- LaPtSi [I41md]: HSE06 hybrid DFT (remark: without LO-TO splitting) maximum zone-center phonon frequency (no LO-TO splitting) 323 cm-1
- Na5HBr3F [Cm]: DFT (PBEsol) atomic volume 21.3 Å³ per atom
- 3R-copper aluminum oxide: HSE06 hybrid DFT lattice constant a 2.852 Å, unit cell dimension c 16.95 Å, crystal density 5.111 g/cm^3, mean NN distance 1.875 Å, mean separation ⟨d⟩ between copper and its 2 closest neighbors 1.865 Å; vs expt.: a = 2.86, c = 16.94 Å (3-layer polytype, powder), density = 5.104 g/cm³ (rhombohedral, X-ray)
- BeBiO3 [R3]: HSE06 hybrid DFT computed direct band gap 2.341 eV
- La3AlO [Pm-3m], strained +1.12% in shear between [110] and [001]: DFT (PBEsol) (remark: without LO-TO splitting) maximum zone-center phonon frequency (no LO-TO splitting) 372 cm-1
- kesterite Ag2ZnSnTe4: DFT (PBEsol) VRH shear modulus G 16.01 GPa, Young's modulus (Voigt–Reuss–Hill average) 43.11 GPa, C11 60.49 GPa, C12 40.67 GPa, C13 40.16 GPa, C33 58.51 GPa
- CoSnSi [F-43m]: r2SCAN meta-GGA (remark: doubtful: two programs disagree under PBEsol) electron-phonon mass enhancement parameter λ 0.440
- Cu2MgCl4 [P-42m]: GFN1-xTB (tight binding) atomic volume 23.1 Å³ per atom
- Ba6NaCd2In3 [Immm], -1% biaxial strain parallel to (010): HSE06 hybrid DFT near-Fermi-level density of states (DOS, window half-width ≈ 0.4 eV) 0.702 states/eV per atom, energy difference ΔE with respect to the unstrained lattice 0.634 meV per atom, average in-plane stress (tensile positive) -0.317 GPa
- Cd3HgSTe3 [P3m1]: SOGGA11-X computed direct band gap 2.103 eV
- K2PbZrTe4 [P2/m]: r2SCAN meta-GGA softest optical mode frequency at q = 0 (negative if unstable) 39.06 cm-1
- TaSe2F [Imma]: r2SCAN meta-GGA formation energy per atom -1.20 eV atom⁻¹
- Sn4GeTe5 [I4]: PET-OMat-S (machine-learned potential) softest optical mode frequency at q = 0 (negative if unstable) -32.85 cm-1
- WNi3Cd2 [P4/mmm]: DFT (PBEsol) softest optical mode frequency at q = 0 (negative if unstable) 74.07 cm-1
- BaSc2S2Se2 [Cccm]: vdW-DF3-opt1 formation energy per atom -1.86 eV atom⁻¹
- CaSn4Se3S2 [Cm]: DFT (PBEsol) computed band gap Eg 0.17 eV
- Sc3BC3 [P4/mmm]: DFT (PBEsol) phonon-limited basal-plane resistivity at room temperature 28.15 micro-ohm cm, c-axis electron-phonon resistivity at room temperature 27.67 micro-ohm cm, electron-phonon mass enhancement parameter λ 0.323, electron mean free path at room temperature 6.996 nm
- β-Cu2HgI4 [I-42m], -3% uniaxial strain along [001]: DFT (PBEsol) energy difference ΔE with respect to the unstrained lattice 1.417 meV per atom, applied uniaxial stress (σ > 0 for tension) -0.469 GPa
- InAl5As6 [R3]: DFT-LDA atomic volume 23.0 Å³ per atom
- cubic gallium nitride, -2.4% biaxial strain parallel to (001): Stillinger-Weber (force field) energy difference ΔE with respect to the unstrained lattice 13.95 meV per atom, average in-plane stress (tensile positive) -8.311 GPa
- ScYN2 [Pmm2]: DFT (PBEsol) (remark: doubtful) softest optical mode frequency at q = 0 (negative if unstable) 78.97 cm-1
- SrAu2Al3 [P6/mmm]: PET-OMAD-S (machine-learned potential) C44 42.19 GPa, VRH Poisson's ratio 0.281, longitudinal sound speed in the polycrystalline material 4.204 km/s, transverse sound velocity vt of the polycrystalline aggregate 2.322 km/s, Debye characteristic temperature from elastic data 286.4 K
- V5W3 [Cmmm], same cell size and shape as Ta5W3: r2SCAN meta-GGA near-Fermi-level density of states (DOS, window half-width ≈ 0.2 eV) 1.411 states/eV per atom
- TiNb2Mn3 [P4/mmm], +0.5% uniaxial strain along [100]: DFT (PBEsol) atomic volume 13.5 Å³ per atom
- InAl3Sb2As2 [R3m]: r2SCAN meta-GGA softest optical mode frequency at q = 0 (negative if unstable) 40.82 cm-1
- stannite copper cadmium germanium sulfide: DFT (PBEsol) harmonic mean of the directional hole effective masses 0.211 mₑ, VRH shear modulus G 29.61 GPa, Young's modulus (Voigt–Reuss–Hill average) 79.11 GPa, C11 106.8 GPa, C12 72.00 GPa
- AgBiS [Pnma]: HSE06 hybrid DFT computed band gap Eg 0.60 eV
- Au2Ga2SeS3 [Cm]: HSE06 hybrid DFT computed direct band gap 2.609 eV
- GeSi3 [P-4m2], at 1 GPa: DFT (PBEsol) (remark: without LO-TO splitting) maximum zone-center phonon frequency (no LO-TO splitting) 493 cm-1; vs expt.: Si0.75Ge0.25 (diamond-type random alloy, Fd-3m): highest zone-centre phonon = 502 cm⁻¹ (film, 300 K, Raman scattering)
- AlB2P2As [I-4m2], -1% biaxial strain parallel to (001): HSE06 hybrid DFT computed band gap Eg 1.19 eV
- Sc3CoAl3SiGe [P-6]: MACE-MPA-0 (machine-learned potential) atomic volume 16.6 Å³ per atom
- Ga3Al2AsSb4 [R3m], -1.6% axial strain in the [0001] direction: r2SCAN meta-GGA atomic volume 27.6 Å³ per atom